Calculated properties

SOGGA11 gives a neutral H interstitial in BaMnPF [P4/nmm] (32-atom cell) a density of electronic states g(E) within roughly 0.4 eV on either side of the Fermi level of 0.600 states/eV per atom, a spin polarization ratio near the Fermi energy of -46.29 %, a net magnetic moment of the simulation cell (spin only) of 8.766 Bohr magnetons and a max. atomic spin moment m_s of 1.412 Bohr magnetons.
SOGGA predicts that platinum substituting for rhodium (Pt_Rh) in Zr4RhCu3 [R-3m] (1 in 4) has a density of electronic states g(E) within roughly 0.4 eV on either side of the Fermi level of 0.892 states/eV per atom.
r²SCAN predicts that Zn substituting for Sn in Sc4RuRh2Sn [R-3m] (1 in 4) has a density of electronic states g(E) within roughly 0.4 eV on either side of the Fermi level of 0.478 states/eV per atom.
WC predicts that CuZnO2 [P3m1] has a density of electronic states g(E) within roughly 0.4 eV on either side of the Fermi level of 0.766 states/eV per atom.
PBEsol predicts that tin substituting for platinum (Sn_Pt) in orthorhombic PtSi (1 in 16) has a density of electronic states g(E) within roughly 0.4 eV on either side of the Fermi level of 0.296 states/eV per atom.
SG4 gives neutral tungsten on the hafnium site (W_Hf) (site 2 of 3) in Hf3Ti2W3C4 [P3m1] (48-atom cell) (remark: doubtful: the cells may differ in a second way, such as a distortion that only some of them made, so their differences needn't come from the stated change) a density of electronic states g(E) within roughly 0.4 eV on either side of the Fermi level of 0.700 states/eV per atom.
PBEsol gives a neutral Au-on-Y antisite in YAu6Al [C2/m] (32-atom cell) a density of electronic states g(E) within roughly 0.4 eV on either side of the Fermi level of 0.328 states/eV per atom.
PBEsol gives Cu2GeSTe2 [Cm] a density of electronic states g(E) within roughly 0.4 eV on either side of the Fermi level of 0.298 states/eV per atom.
HSE06 predicts that the neutral silver vacancy (V_Ag) (13-fold site) in Ag2Sn [P-62m] (27-atom cell) has a density of electronic states g(E) within roughly 0.4 eV on either side of the Fermi level of 0.275 states/eV per atom.
PBEsol gives eta-Mn3N2 [I4/mmm] a density of electronic states g(E) within roughly 0.4 eV on either side of the Fermi level of 0.647 states/eV per atom and a max. atomic spin moment m_s of 2.435 Bohr magnetons. Measurements on it find an ordered moment of 3.4 μB (for Mn, 11 K, neutron powder diffraction).
SCAN+rVV10 predicts that Ba2Nb5O9 [P4/mmm] has a density of electronic states g(E) within roughly 0.4 eV on either side of the Fermi level of 0.172 states/eV per atom.
LDA gives carbon substituting for phosphorus (C_P) (3-fold site) in AlB2N2P [P3m1] (25% C) a density of electronic states g(E) within roughly 0.4 eV on either side of the Fermi level of 0.082 states/eV per atom.